{"compound": "Zn5Cd2S5Te2", "space_group": "R3m", "system": "nitrogen substitutional on sulfur (site 1 of 5), 1 out of 15", "method": "DFT (r2SCAN)", "remark": "doubtful: the moment doesn't fit the electron count, so bands are partly filled on this k-mesh", "calculated maximum gap around the Fermi energy [eV]": 0.653, "calculated gap between the highest occupied and lowest unoccupied levels [eV]": 0.000}
{"compound": "AlZn2AgSe4", "space_group": "I-42m", "method": "hybrid DFT (HSE06)", "calculated maximum gap around the Fermi energy [eV]": 2.166, "calculated gap between the highest occupied and lowest unoccupied levels [eV]": 2.166}
{"compound": "HgCu2I4", "space_group": "P-42m", "system": "aluminum substitutional on mercury, 1 out of 4", "experiment": "HgCu2I4 (I-42m): band gap = 1.96 eV (film, optical measurement)", "method": "DFT (r2SCAN)", "calculated maximum gap around the Fermi energy [eV]": 0.593, "calculated gap between the highest occupied and lowest unoccupied levels [eV]": 0.000}
{"compound": "LiO", "space_group": "C2/m", "system": "magnesium substitutional on lithium, with 4.17% magnesium", "experiment": "undoped LiO (P63/mmc): optical gap = 3.0 eV (powder, 295 K, UV/Vis diffuse reflectance)", "method": "RS-DDH", "calculated maximum gap around the Fermi energy [eV]": 5.214, "calculated gap between the highest occupied and lowest unoccupied levels [eV]": 5.214, "net magnetic moment of the simulation cell (spin only) [μB]": 1, "largest on-site spin moment [μB]": 0.510}
{"compound": "scheelite-type MoSrO4", "system": "vanadium substitutional on strontium, 1 out of 8", "method": "hybrid DFT (HSE06)", "calculated maximum gap around the Fermi energy [eV]": 2.747, "calculated gap between the highest occupied and lowest unoccupied levels [eV]": 2.747, "net magnetic moment of the simulation cell (spin only) [μB]": 3}
{"compound": "Li3SbS4", "space_group": "I-42m", "method": "DFT (r2SCAN)", "calculated maximum gap around the Fermi energy [eV]": 2.640, "calculated gap between the highest occupied and lowest unoccupied levels [eV]": 2.640}
{"compound": "In3GaAl2As6", "space_group": "Cm", "system": "Pb substituting for In (site 2 of 3), 1 in 9", "method": "hybrid DFT (HSE06)", "calculated maximum gap around the Fermi energy [eV]": 0.664, "calculated gap between the highest occupied and lowest unoccupied levels [eV]": 0.000}
{"compound": "antifluorite Li2O", "system": "rhenium substitutional on lithium, with 3.85% rhenium", "experiment": "undoped Li2O (Fm-3m): band gap = 8.0 eV", "method": "PBEsol0", "remark": "doubtful", "calculated maximum gap around the Fermi energy [eV]": 3.213}
{"compound": "AlYO3", "space_group": "Pnma", "system": "germanium substitutional on oxygen (5-fold site), 1 out of 24", "method": "DFT (r2SCAN)", "calculated maximum gap around the Fermi energy [eV]": 1.990, "calculated gap between the highest occupied and lowest unoccupied levels [eV]": 1.515}
{"compound": "Sb2AsS2", "space_group": "C2/m", "system": "iridium substitutional on antimony (5-fold site), 1 out of 12", "method": "HSE06+D3(BJ)", "calculated maximum gap around the Fermi energy [eV]": 0.515, "calculated gap between the highest occupied and lowest unoccupied levels [eV]": 0.515}
{"compound": "chalcopyrite ZnSiAs2", "system": "tin substitutional on silicon, 1 out of 8", "experiment": "undoped ZnSiAs2 (I-42d): band gap = 1.7 eV", "method": "rVV10", "calculated maximum gap around the Fermi energy [eV]": 0.874, "calculated gap between the highest occupied and lowest unoccupied levels [eV]": 0.874}
{"compound": "Sc2In3AlN6", "space_group": "Cm", "system": "neutral Al-on-In antisite (site 2 of 3), 24-atom cell", "method": "hybrid DFT (HSE06)", "calculated maximum gap around the Fermi energy [eV]": 2.644, "calculated gap between the highest occupied and lowest unoccupied levels [eV]": 2.644}